Task: estimate the a mean-field microkinetic model on RPBE//rev-vdW-DF2 (worse than guessing on published processes) result for thermal ALD of Mo3Si on Si-terminated Mo3Si(110) from Mo((CH3)3CN)2(N(CH3)2)2, then SiH3Cl (doses: 10 Pa for 2 s then 100 Pa for 10 s, with 5 s purges) (remark: this model missed its lab check; growth from the precursor alone may be false; the model has no sink for the precursor's carbon, so any that stays limits growth; some by-products' volatility is assumed; saturation is unsure, as dense layers rebuild the surface; no growth of Mo3Si; that may be false, as this functional puts deposition too far uphill).
Answer: net Mo atom uptake per ALD cycle at 400 °C 0.00 atoms/nm² and net Si atom uptake per ALD cycle at 400 °C 0.00 atoms/nm²

Q: What does LAK on r2SCAN geometries give for an O atom (bonded to 2 In and 1 Ga at 1.93 to 2.10 Å) in low-density non-crystalline InGaZnO$_4$ (mass density 4.75 g/cm³) (defect-free, quenched sample 3) (remark: such values missed their lab check; a learned potential made the glass)?
A: The ¹⁷O quadrupolar coupling constant C_Q is 5.04 MHz.

Q: What does r2SCAN+rVV10 give for SiH3(NMe2) adsorbed on hydroxylated monoclinic HfO2(001), with 7.6 bridging OH per nm² (coverage 0.95 per nm², intact) (remark: partly dissociated, with a bond stretched by over 18%)?
A: The min. d(N–Hf), adsorbate N to surface Hf is 2.32 Å, the min. d(Si–O), adsorbate Si to surface O is 1.73 Å, the largest change in Si–N bond distance upon adsorption is 0.311 Å, the largest change in Si–H bond distance upon adsorption is 0.070 Å and the largest change in C–N bond distance upon adsorption is 0.028 Å.

Q: What does LDA give for TiO$_2$ (rutile) ((101) film at 0% biaxial strain, space group P42/mnm, the ideal rutile cell's axes) (remark: not checked against measurements)?
A: The a is 4.552 Å, the b-axis lattice constant is 4.552 Å, the c lattice parameter is 2.919 Å and the cell volume per formula unit is 30.24 Å³.

Task: estimate the r²SCAN result for a Zn atom (neighbours O at 1.89, 1.90, 2.02 and 2.02 Å; nearest metal Ga at 2.88 Å; 2.48 Å from the defect) at interstitial H (charge +1; as a hydroxyl; nearest metals Zn at 2.5 Å, Zn at 2.5 Å, In at 2.7 Å, Zn at 2.7 Å and In at 3.0 Å) in amorphous In-Ga-Zn-O (In:Ga:Zn = 2:1:3) (remark: such values missed their lab check; a learned potential made the glass).
Answer: ⁶⁷Zn NMR quadrupolar coupling parameter C_Q -23.8 MHz and EFG asymmetry parameter η 0.29

Task: estimate the HSE06 on r2SCAN geometries result for an O atom (bonded to 1 In and 3 Zn at 1.88 to 2.30 Å) in amorphous In-Ga-Zn oxide (In:Ga:Zn = 2:1:1) (defect-free, quenched sample 6) (remark: such values missed their lab check; a learned potential made the glass).
Answer: ¹⁷O quadrupolar coupling constant C_Q -1.69 MHz

Task: estimate the PBEsol on rescaled r2SCAN geometries result for a free-standing 0.84 nm thick (001) film of NiSi in Pnma (12 atomic layers, both faces Si-terminated and cut 0.59 Å above the next Ni layer, 300 K, current along [010]) (remark: not checked against measurements; a slightly lower magnetic state may exist).
Answer: ballistic conductance per unit width at E − E$_F$ = -0.2 eV 6.61 G₀/nm, ballistic conductance per unit width at E − E$_F$ = -0.1 eV 6.67 G₀/nm, ballistic conductance per unit width at E − E$_F$ = +0.1 eV 7.60 G₀/nm and ballistic conductance per unit width at E − E$_F$ = +0.2 eV 6.99 G₀/nm

Q: What does RPBE give for Li$_2$AgIn in #216?
A: The a is 6.699 Å.
Measurements on Li2AgIn (F-43m) find a = 6.58 Å (X-ray powder diffraction).

Task: estimate the r²SCAN result for the Mg$_{\mathrm{Si}}$–Mg$_{\mathrm{Si}}$ complex in 4H-SiC (4H polytype, charge -1, C1 but nearly Cs symmetry, atom: the defect's Mg, with 4 C as neighbours) (remark: the ground state's spin is unsure; a nearby empty level may soften the modes too much).
Answer: on-site IFC along the stiffest principal axis (rest of the lattice fixed) 13.9 eV/Å², on-site force constant along the intermediate principal axis (all other atoms fixed) 11.5 eV/Å² and self-force constant along the softest principal axis with the rest of the lattice frozen 10.5 eV/Å²

Task: estimate the optB88-vdW//rev-vdW-DF2 result for the elementary step CoH(PF$_3$)$_3$* + * → CoH(PF$_3$)$_2$* + PF$_3$* on Si-terminated CoSi$_2$(111) (remark: the same calculation in rev-vdW-DF2 missed its lab check).
Answer: intrinsic activation energy of the surface step, from the adsorbed reactant 0.78 eV

Task: estimate the CCSD(T)//ωB97X-D3(BJ) result for the gas-phase dissociation SnMe2I → SnMeI + CH3 (remark: not checked against measurements).
Answer: 0 K bond dissociation energy 1.37 eV

Task: estimate the RPBE result for diffusion of the interstitial O along the Σ5 (310)[001] symmetric tilt grain boundary in CsCl-type NiAl (remark: not checked against measurements).
Answer: migration barrier along [001] 0.96 eV, migration barrier along [1$\bar{3}$0] 1.69 eV, migration barrier along the easiest direction, referenced to bulk 0.87 eV and migration barrier in the easiest direction minus the bulk's, plus the segregation energy -1.04 eV

Q: What does PBE0-D3(BJ)//ωB97X-D3(BJ) give for the process PH$_2$I(g) + e⁻ → PH$_2$(g) + I⁺(g) + 2e⁻ (remark: not checked against measurements)?
A: The 0 K thermochemical threshold energy is 12.54 eV.

Task: estimate the r²SCAN result for Mn$_{\mathrm{i}}$ migration in Ta$_2$N in #162 (remark: not checked against measurements).
Answer: migration energy in the (001) plane 1.04 eV, migration barrier in all three dimensions 1.31 eV, transition-state solution energy of Mn, highest saddle, vs. elemental bulk Mn 6.70 eV, energy cost of the true interstitial over the most stable form, where it replaces a host atom on its site 0.03 eV and migration barrier for purely interstitial diffusion, without occupying a host lattice site 1.01 eV

Q: What does r²SCAN give for Si-substituted R3m InGaZnO$_4$ (Ga-site fraction 6.25%, dopant density 7.7×10²⁰ cm⁻³) (crystal with Ga and Zn in separate layers, periodic array of neutral dopants, at the undoped r2SCAN lattice, no spin-orbit coupling) (remark: not checked against measurements)?
A: The number of free electrons per dopant atom is 1.

Task: estimate the transition-state theory on rev-vdW-DF2//r2SCAN+rVV10 result for the reaction O-H* + Ru(dmbd)(CO)3 → O-Ru(CO)3(dmbd·H)* (Ru(dmbd)(CO)3 = tricarbonyl(2,3-dimethylbutadiene)ruthenium) at a full inhibitor layer of acetic acid (bound by AcOH + OH* → C2H3O2* + H2O; 3.4 per nm²), less one molecule per cell, on a-SiO$_2$ with a surface OH coverage of 4.1 per nm² (1.45 nm² cell, gas at 10 Pa) (remark: not checked against measurements; one patch of a glass that a learned potential made; the product can fall back, so it assumes a further step that takes 1 s; the slab has a lower form; with estimated vibrations).
Answer: log10(r$_{net}$ / s⁻¹) per site at 150 °C, competing reactions neglected -11.8, log10(r$_{net}$ / s⁻¹) per site at 250 °C, competing reactions neglected -12.4 and log10(r$_{net}$ / s⁻¹) per site at 350 °C, competing reactions neglected -12.8

Q: What does scalar-relativistic r2SCAN give for the He + F system (two neutral atoms in free space) (lowest electronic state found, the interaction energy over the bare nuclei's repulsion) (remark: not checked against measurements)?
A: The screening function at an interatomic distance of 2 Å is 0.000369 and the screening function at an interatomic distance of 2.2 Å is 0.000125.

Task: estimate the r2SCAN+rVV10 result for polar o-ZrO$_2$ with 6.25% of the cations replaced by Mg and 3.12% of the O sites left vacant as compensation ((001) film at 0% biaxial strain, one quasi-random Zr30Mg2O62 cell, single domain, axis 1 the long one and 3 along the polarization as counted from fluorite) (remark: not checked against measurements; the polar phase is strongly distorted).
Answer: stiffness coefficient C44 60 GPa, stiffness coefficient C55 62 GPa and stiffness coefficient C66 81 GPa

Q: What does r2SCAN+rVV10 give for a full inhibitor layer of butyl(dimethylamino)dimethylsilane (bound by SiMe2(nBu)(NMe2) → SiC8H20N* + ½ H2) on pristine Ru(0001) (1.57 nm² cell, 1.9 molecules per nm²)?
A: The vacuum level relative to the Fermi level, E$_{vac}$ − E$_F$ is 3.06 eV.

Task: estimate the rev-vdW-DF2 with HSE06 band edges result for Fe$_{\mathrm{Al}}$ in zinc-blende AlSb (with the pure elements as reservoirs) (remark: not checked against measurements).
Answer: formation energy with the Fermi level at midgap 1.95 eV and most stable charge state with the Fermi level at midgap -1 e

Q: What does LDA give for zb-AlN:Be,Hf with Be on 4.17% and Hf on 4.17% of cation sites (stress-free, one quasi-random Al44Be2Hf2N48 cell) (remark: not checked against measurements)?
A: The lattice constant a is 4.352 Å.

Task: estimate the HSE06-D3(BJ)//r2SCAN+rVV10 result for the etch reaction AlF3(s) + 2 HNMe2(g) → AlF(NMe2)2(g) + 2 HF(g) of AlF$_3$ bulk phase in R-3c (remark: only r2SCAN+rVV10 has a lab check's verdict).
Answer: net reaction energy per atom removed 5.02 eV

Q: What does r2SCAN ΔSCF give for O$_{\mathrm{i}}$ in HfZrO$_4$ in #7 (polar orthorhombic phase, Hf and Zr in alternate (001) planes, charge -2, atom: Hf with 8 O at 2.06 to 2.32 Å, 2.1 Å from the defect) (remark: such values missed their lab check, which had only other elements; the frozen core may make Hf's shifts 10 to 20% too large)?
A: The Hf 4f core-level shift relative to the perfect crystal is -0.54 eV, the initial-state contribution to the Hf 4f core-level shift relative to the perfect crystal is -0.48 eV and the final-state relaxation contribution to the Hf 4f BE shift from the perfect-lattice value is -0.06 eV.

Task: estimate the RPBE//r2SCAN+rVV10 result for the reaction HBr(g) → Br(surface) + 1/2 H2(g) on initially clean Mo(110) after adsorption of 1.2 Br atoms per nm² (0.84 nm² cell) (remark: r2SCAN+rVV10 missed its lab check).
Answer: mean energy change of the reaction on going from zero to this coverage -1.86 eV